First-principles data

[HSE06 hybrid DFT] PbGdFeTiO6 in P21: calculated least direct gap = 3.12 eV, calculated band gap with spin-orbit coupling = 3.09 eV
[r2SCAN meta-GGA] hafnium pyrophosphate (HfP₂O₇) in P2₁: static permittivity = 6.8
[r2SCAN meta-GGA] Ba₃GaN₃HF in Cc: volume = 18.2 Å³ per atom
[r2SCAN meta-GGA] CaAs2O6 in P63/mcm: free path beyond which half of the heat is carried at 300 K by the Boltzmann equation in r2SCAN = 39.5 nm, share of the heat-carrying phonons' scattering that is by four-phonon collisions at 300 K by the Boltzmann equation in r2SCAN = 3.4 %
[r2SCAN+rVV10] Ag₃TaS₄ (120) surface in Pmn2₁: surface energy = 0.30 J/m²
[HSE06 hybrid DFT] β-LiAsSe₂: calculated least direct gap = 1.24 eV [observed: band gap = 1.11 eV (powder)]
[Boltzmann equation in r2SCAN+rVV10] Ag2Al2Te3S in C2: share of the lattice thermal conductivity that is tunnelling between modes at 300 K by the Boltzmann equation in r2SCAN = 8.28 %, ratio of the best direction's lattice thermal conductivity to the worst's at 300 K by the Boltzmann equation in r2SCAN = 1.39, lattice thermal conductivity in its worst direction at 300 K by the Boltzmann equation in r2SCAN = 0.77 W/(m K), mean width of the phonons, as a share of their frequency, at 300 K by the Boltzmann equation in r2SCAN = 3.15 %, mean lattice thermal conductivity at 300 K by the Boltzmann equation in r2SCAN = 0.95 W/(m K)
[an independent-particle absorption spectrum (r2SCAN+U)] Ba₂CuO₃ in Immm: limiting solar efficiency of a film 100 nm thick = 26.1 %